compound; symmetry; system; theory; calculated bandgap [eV]; lab value
wurtzite aluminum nitride; -; [0001] axis strained uniaxially by -0.8%; GW (G0W0 from PBE); 5.55; unstrained AlN (P63mc): band gap 6.3 eV (direct)
PbCdSSe; P3m1; -0.5% uniaxial strain along [11-20]; DFT-LDA; 0.37; -
WMoS2Se2; Pm; +3% biaxial strain in the (001) plane; PBE0@PBE; 1.48; WMoS2Se2 (alloy, P63/mmc): optical gap 1.74 eV (nanostructure, UV-Vis absorbance)
ZnS; P3m1; -3.6% biaxial strain in the (0001) plane; HSE06@PBE; 3.34; unstrained ZnS (β, F-43m): band gap 3.6 eV (0 K)
Ga3TeSeS; -; ultrathin sheet; HSE06@PBE; 2.51; -
ordered W0.8Mo0.2N; P-6m2, No. 187; [0001] axis strained uniaxially by +3%; revPBE; 0.00; -
Zr3GeO8; I-42m, No. 121; under biaxial strain of +1.6% in the (001) plane, other dimensions fixed; HSE06@PBE; 5.89; -
LuAl3C3; P63/mmc; on the lattice of ScAl3C3; GGA-PBEsol; 0.00; -
MgInAlO4; R3m, No. 160; under 3 GPa pressure; GGA-PBEsol; 2.68; -
ferroelectric orthorhombic zirconium dioxide; -; (001) plane strained biaxially by -1%; PBE0@PBE; 6.65; ZrO2 (phase not stated): band gap 5.8 eV (gate oxide)
MnFe2Ni9; P-3m1, No. 164; (0001) plane strained biaxially by +0.75%; r2SCAN meta-GGA; 0.00; -
ordered Mg0.5Zn0.5O; P4/mmm, No. 123; [100] axis strained uniaxially by -4.5%; PBE+D3; 1.55; Mg0.5Zn0.5O (alloy): band gap 4.5 eV (film)